Crystal	Space group	Case	Theory	Remark	Result	experiment
Ti3TaGa2C2	P3m1	N substituting for C (next to 6 Ti), 1 in 8	r2SCAN+SOC	-	electronic density of states near the Fermi level (within about 0.4 eV) 0.315 states/eV per atom	-
Ca2 Mg4 Zn1	#166	-	DFT (LDA)	-	electronic density of states near the Fermi level (within about 0.2 eV) 0.502 states/eV per atom	-
Bi1 Na3 Sb2 Sr3	#189	(10-10) face, 14.2 Å thin film	HSEsol+SOC	-	ionization potential (IP) 2.85 eV	-
In1 Pd3	#221	-	DFT (PBEsol)	-	electronic density of states near the Fermi level (within about 0.4 eV) 0.764 states/eV per atom	-
Ge1 Hf1 O4	#15	-	DFT (PBEsol)	doubtful: it relaxed to a cell whose proportions differ from the given one's by over 8%	calculated largest gap near E_F 4.222 eV; calculated energy gap between occupied and unoccupied states 4.222 eV	-
Te4 Ti5	#87	zirconium on the titanium site (7-fold site), 1 in every 15 substituted	TPSS	doubtful: it includes the strain energy of another functional's geometry	energy of substitution -0.16 eV	-
Al4 Ga1 Ir1	#141	-	DFT (r2SCAN)	-	E_form -0.49 eV atom⁻¹	-
Al1 Ga2 Sb3	#36	(100) face, 13.0 Å thin film	TASK	-	electron affinity χ 3.28 eV	-
Co3Si	Pmmn	-	r2SCAN+rVV10	-	mean atomic volume 10.5 A^3/atom	-
Cs2RuCl5Br	I4mm	neutral Ru vacancy, 36-atom cell, from the pure elements	DFT (r2SCAN)	-	ΔE_f 4.11 eV	-
Cd2SnO4	Pbam	neutral O vacancy (5-fold site), 28-atom cell	hybrid DFT (HSE06)	-	calculated largest gap near E_F 0.666 eV; calculated energy gap between occupied and unoccupied states 0.666 eV	-
Ge1 Si2 Sn3	#8	neutral tin vacancy (site 3 of 6), 36-atom supercell, referenced to the pure elements	TM	doubtful: it includes the strain energy of another functional's geometry	ΔE_f 1.93 eV	-
Sr2AlO4	I4/mmm	(100) surface, 9.4 Å film	hybrid DFT (HSE06)	-	calculated E_g 0.00 eV	-
As4 Ca1 Mg5	#164	(11-20) face, 6.4 Å thin film	DFT (r2SCAN)	-	specific surface energy 0.92 J/m^2	-
Ge1 O1 Se2 Sr1	#19	-	hybrid DFT (HSE06)	-	calculated E_g (direct) 3.498 eV	band gap 3.16 eV (orthorhombic)
TaMo10	C2/m	(110) surface, 4.1 Å film	PET-MAD-S 1.6 (machine-learned potential)	-	specific surface energy 3.11 J/m^2	-
Al2 As3 Ga3 Sb2	#8	(010) face, 6.2 Å thin film	DFT (r2SCAN)	-	ionization potential (IP) 5.19 eV	-
Ba4 In2 O1	#141	bismuth on the indium site, 1 in every 8 substituted	vdW-DF3-opt2	-	electronic density of states near the Fermi level (within about 0.4 eV) 0.472 states/eV per atom	-
Hf3 N4 Sc2	#164	(10-11) face, 8.1 Å thin film	DFT (PBEsol)	-	electronic density of states near the Fermi level (within about 0.2 eV) 0.415 states/eV per atom	-
Mg1 Pd1 Sr1	-	(100) thin film, approximately 8 Å thick	DFT (r2SCAN)	-	E_vac − E_F 3.60 eV	-
Mo2 S1 Te3	#31	two-dimensional structure, 2L	r2SCAN+rVV10	-	cleavage energy E_cl 0.38 J/m^2	-
Al5 In1 P6	#21	neutral phosphorus-on-aluminum antisite (site 2 of 3), simulation box of 24 atoms	hybrid DFT (HSE06)	-	calculated largest gap near E_F 0.817 eV; calculated energy gap between occupied and unoccupied states 0.000 eV; total spin magnetic moment of the cell 0.000 Bohr magnetons; largest atomic spin magnetic moment 0.000 Bohr magnetons	-
Al1 C2 Si1 Ti4	#187	-	r2SCAN+D3(BJ)	-	electronic density of states near the Fermi level (within about 0.4 eV) 0.373 states/eV per atom	-
W2Mo2S5Te3	P3m1	neutral Te vacancy (site 1 of 3), 48-atom cell	r2SCAN+rVV10	-	average nearest-neighbor outward relaxation at the defect site -0.091 Å; largest host-atom relaxation distance 0.122 Å	-
F3 Fr1 Sr1	#221	neutral francium vacancy, 35-atom supercell, referenced to the pure elements	r2SCAN+D4	-	ΔE_f 6.89 eV	-
Cu3 Pt5	#1	neutral platinum-on-copper antisite (site 1 of 3), Cu-rich limit, 24-atom supercell	hybrid DFT (HSE06)	doubtful: it includes the strain energy of another functional's geometry	ΔE_f 0.66 eV	-
Au1 O2 Pd1	#194	copper on the gold site, 1 in every 8 substituted	r2SCAN+SOC	-	electronic density of states near the Fermi level (within about 0.4 eV) 0.569 states/eV per atom	-
beta-Ti3Au	Pm-3n	-	WC	-	electronic density of states near the Fermi level (within about 0.4 eV) 1.114 states/eV per atom	-
K2CuIrH6	P-3m1	-	DFT (LDA)	-	Hill shear modulus 14.37 GPa; Young's modulus (Voigt–Reuss–Hill average) 37.31 GPa; single-crystal elastic constant C11 46.60 GPa; single-crystal elastic constant C12 15.45 GPa; single-crystal elastic constant C13 0.73 GPa	-
Si2CGe	Cm	(010) surface, 10.0 Å film	vdW-DF3-opt2	-	electron affinity χ 4.40 eV	-
At1 N1 Th1	#129	-	rVV10	-	single-crystal elastic constant C13 18.18 GPa; single-crystal elastic constant C33 33.25 GPa; single-crystal elastic constant C44 13.23 GPa; polycrystalline Poisson's ratio ν (Hill average) 0.231	-
B2 TiRu	#221	-	BLYP	doubtful: it includes the strain energy of another functional's geometry	E_form -0.74 eV atom⁻¹	formation enthalpy -154 kJ/mol (calorimetry)